First-principles data

At the DFT (PBE) level, Te_Hg^{×} in CdHgTe2 (P-4m2, No. 115) (32-atom cell) shows a mean outward shift of the defect site's first shell of neighbours of 0.139 Å and a largest shift of a host atom of 0.309 Å.

According to DFT (PBEsol), the (001) surface of Sc2InN3 (Immm) (4.8 Å film) has a mean distance to the nearest neighbour of 2.225 Å, a distance between the film's outermost nuclei of 3.230 Å and a shortest distance between two atoms of 2.182 Å.

As measured, LaFeSi (P4/nmm) has a work function of 3.2 eV (powder). According to DFT (PBE), a LaFeSi(100) slab (P4/nmm, No. 129) (8.1 Å film) (remark: doubtful) has a work function of 2.81 eV.

At the HSE06@PBE level, WMoTe4 (C2/m) shows a calculated smallest direct gap of 1.441 eV.

According to DFT (PBEsol), P_S in pyrite iron disulphide (Pa-3, No. 205) (12.5% P) has a net spin moment of the cell of 1 μB and a largest spin moment on one atom of 0.312 μB.

At the PET-OMAD-S (machine-learned potential) level, a B4 zinc(II) oxide(10-10) slab (8.4 Å film) shows a surface energy of 0.98 J/m2.

At the vdW-DF-C09 level, the (111) surface of cuprite-type Ag2O (Pn-3m) (5.4 Å film) (remark: doubtful: it includes the strain energy of another functional's geometry) shows a surface energy of 0.81 J/m2.

At the PET-OMat-S (machine-learned potential) level, a calcium metavanadate(010) slab (C2/m, No. 12) (3.7 Å film) shows a surface energy of 0.38 J/m2.

At the DFT (PBE) level, a CsCl-type ruthenium monosilicide(110) slab (10.3 Å film) shows a work function of 5.06 eV.

According to DFT-LDA, Al_Si in thortveitite-type YDS (16.7% Al) has a net spin moment of the cell of 1 μB and a largest spin moment on one atom of 0.404 μB.

At the r2SCAN meta-GGA level, a Sc2Co(101) slab (I4/mcm, No. 140) (10.5 Å film) shows a work function of 3.47 eV.

At the DFT (PBE) level, a HfMoSi(010) slab (Pnma, No. 62) (5.2 Å film) shows a density of states within about 0.2 eV of the Fermi level of 0.924 states/eV per atom.